DFT results

Compound, Symmetry, System, Method, Calculated widest gap near the Fermi level [eV], Calculated gap between filled and empty levels [eV], measured
2H-WTe2, -, "neutral tellurium vacancy (V(Te)), simulation box of 24 atoms", PBE0@PBE, 1.307, 1.307, "WTe2 (1T' monolayer, Pmn21): band gap 0.06 eV (monolayer, film, doped, ARPES)"
GeSi2N4, Imma, -, revPBE+D3(BJ), 1.954, 1.954, -